DFT results

Heusler TmCu₂In
functional: PBE+U
net magnetic moment μ: 0.4 μB/atom

monoclinic ordered W₀.₅Mo₀.₅S₂ in Pm, +1% biaxial strain in the (001) plane
functional: GW (G0W0@PBE)
calculated min. direct gap: 2.082 eV
experiment: unstrained W0.5Mo0.5S2 (alloy, P63/mmc): smallest direct gap = 1.92 eV (80 K, reflectance)

AgCu2Ge in Pm, -4.5% uniaxial strain along [010]
functional: DFT-PBE
calculated band gap Eg: 0.0 eV

Pb3SeTe2 in P3m1
functional: DFT-PBE
mean atomic volume: 44 A^3/atom

tetragonal TiTaC₂ in P4/mmm, +2% uniaxial strain along [100]
functional: DFT-PBEsol
lattice parameter c: 4.360 Å
theoretical density: 9.903 g/cc
average nearest-neighbor distance ⟨dNN⟩: 2.180 Å
min. Ta–1NN distance: 2.180 Å
maximum first-shell bond length around tantalum: 2.205 Å
average lateral strain: -0.440 %

rhombohedral In₂NAs in R3m, -2% uniaxial strain along [0001]
functional: DFT-PBEsol
mean atomic volume: 21 A^3/atom

orthorhombic ordered Cs₀.₅Li₀.₅TaO₃ in Pmm2
functional: r2SCAN+rVV10
remark: doubtful
CBM effective mass: 0.64 m_0

cubic ZrNbF₆ in Fm3̄m, -0.5% biaxial strain in the (111) plane
functional: PW91
mean atomic volume: 18 A^3/atom